DFT results

crystal; symmetry; case; theory; result; lab value
orthorhombic CTe2; Pnma, #62; -; HSE06+D3; average volume per atom 38 Å³/atom; -
hexagonal GaPdHf; P-62m, #189; -; DFT-PBEsol; "C44 92.27 GPa; Hill-averaged Poisson ratio 0.321; polycrystalline P-wave velocity 4.575 km/s; polycrystalline shear wave velocity 2.348 km/s; Θ_D (elastic) 305.9 K"; -
rhombohedral ordered Ga0.5Al0.5P; R3m, #160; -; DFT-r2SCAN; average volume per atom 20 Å³/atom; -
rhombohedral AgCoY2O6; R-3, #148; fixed Y2CoCuO6 cell; DFT-r2SCAN; "avg. NN distance r_NN 1.925 Å; mean Ag-site bond distance (CN = 6) 2.075 Å"; -
monoclinic BiAlS2; P2/c, #13; -; DFT-PBEsol; average volume per atom 22 Å³/atom; -
HgTe; F-43m; -2% biaxial strain in the (110) plane; Stillinger-Weber (force field); average volume per atom 33 Å³/atom; unstrained HgTe (F-43m): volume 33.85 Å³/atom (diffraction)
Bi2TeO6; Cmce; -1% uniaxial strain along [010]; MACE-MPA-0 (machine-learned potential); "strain energy 0.434 meV/atom; stress along the uniaxial loading direction (positive for tension) -0.952 GPa"; -
trigonal ordered Ga0.75Al0.25Se0.625S0.375; P3m1, #156; -; HSE06+D3; calculated band gap E_g 1.9 eV; -